Compound; Symmetry; Theory; Volume [Å³ per atom]; experimental value
AgCuIn10S16; P-4m2; r2SCAN; 22.5; -
Cs2NaYbCl6; Fm-3m; r2SCAN+rVV10; 29.5; -
NiFe2Br8; C2/m; r2SCAN+U+rVV10; 29.2; -
Fr2TeO2F4; C2/m; r2SCAN; 20.5; -
Zr6NbAl5; P2/m; r2SCAN; 19.5; -
C4H6N8S2; P21/c; r2SCAN+rVV10; 10.8; volume = 11.70 Å³/atom (296 K, diffraction)
(NH4)2MoCl6; C2/m; r2SCAN+U+rVV10; 14.0; -
Sc4Ti2Ge3C3; C2/c; r2SCAN; 15.4; -
CeOsSi3; I4mm; r2SCAN; 17.7; -
Zn2MnTeO6; C2/c; r2SCAN+U; 11.8; -
Sc3PtIn2; Cmmm; r2SCAN; 20.9; -
K3Bi3USe8; R-3m; r2SCAN+rVV10; 31.8; -
AgPbPuCl6; P42nm; r2SCAN+rVV10; 29.5; -
Cu3Ag3Zn2; Pm; r2SCAN; 14.2; -
K3SmGa3B12S12I; P6322; r2SCAN; 21.1; volume = 21.05 Å³/atom (293 K, diffraction)
Mg3NbPt12; P4/mmm; r2SCAN; 15.3; -
TaW2Mo; F-43m; r2SCAN; 16.2; -
Cs6Po2O; P-3m1; r2SCAN+rVV10; 43.0; -
Y2ScZrBi4; P2/m; r2SCAN+rVV10; 28.7; -
Ba3Pt4As4; Immm; r2SCAN; 23.9; -
Ba2BeUS5; Cmc21; r2SCAN+rVV10; 25.4; -
C2H9Ag2N2S3Sb; Pc; r2SCAN+rVV10; 12.3; volume = 12.54 Å³/atom (293 K, diffraction)
MgNpCl6; R-3; r2SCAN+rVV10; 25.4; -
Pd5Cu2Ag2; P-1; r2SCAN; 14.7; -